DFT results

compound, symmetry, system, functional, remark, result, observed
MgCr2O4, Fd-3m, "Mn substituting for Cr, 25% Mn", B3LYP, not the ground state, computed maximum bandgap in the neighbourhood of the Fermi energy 2.408 eV; computed energy separation between the highest filled and lowest empty states 2.408 eV; net spin magnetisation per cell 13 μB; highest spin moment of any atom 3.718 μB, "MgCr2O4 (Fd-3m): band gap 3.47 eV (nanostructure, UV-vis absorbance)"
Al2O3, Pbcn, -, r2SCAN0, -, computed maximum bandgap in the neighbourhood of the Fermi energy 8.454 eV; computed energy separation between the highest filled and lowest empty states 8.454 eV, Al2O3 (phase not stated): band gap 8.7 eV
BeF2 (beryllium fluoride), "P6222, no. 180", "Au incorporated on the Be sublattice, sublattice concentration 1/9", DFT-PBE, -, computed maximum bandgap in the neighbourhood of the Fermi energy 2.751 eV; computed energy separation between the highest filled and lowest empty states 0.905 eV, -
ordered GaSe0.5S0.5, "P-6m2, no. 187", "neutral antisite S on the Ga sublattice (next to 1 Ga and 3 Se), periodic cell with 32 atoms", HSE06@PBE, -, computed maximum bandgap in the neighbourhood of the Fermi energy 1.038 eV; computed energy separation between the highest filled and lowest empty states 1.038 eV; net spin magnetisation per cell 0.999 μB; highest spin moment of any atom 0.230 μB, -
Ge7Si5, "P3m1, no. 156", "B incorporated on the Si sublattice (site 1 of 5), sublattice concentration 1/15", GFN1-xTB (tight binding), -, computed maximum bandgap in the neighbourhood of the Fermi energy 0.264 eV; computed energy separation between the highest filled and lowest empty states 0.000 eV, -
ordered W0.5Mo0.5O3, "P4mm, no. 99", "N incorporated on the O sublattice (next to 1 W), with 16.7% nitrogen", B3LYP, -, computed maximum bandgap in the neighbourhood of the Fermi energy 0.278 eV; computed energy separation between the highest filled and lowest empty states 0.000 eV; net spin magnetisation per cell 1 μB; highest spin moment of any atom 0.522 μB, -
ordered AlP0.5As0.5, "P-4m2, no. 115", -, PBE+D3(BJ), -, computed maximum bandgap in the neighbourhood of the Fermi energy 1.277 eV; computed energy separation between the highest filled and lowest empty states 1.277 eV, -
VF4, -, sheet, DFT-HSE06, doubtful, computed maximum bandgap in the neighbourhood of the Fermi energy 3.641 eV, -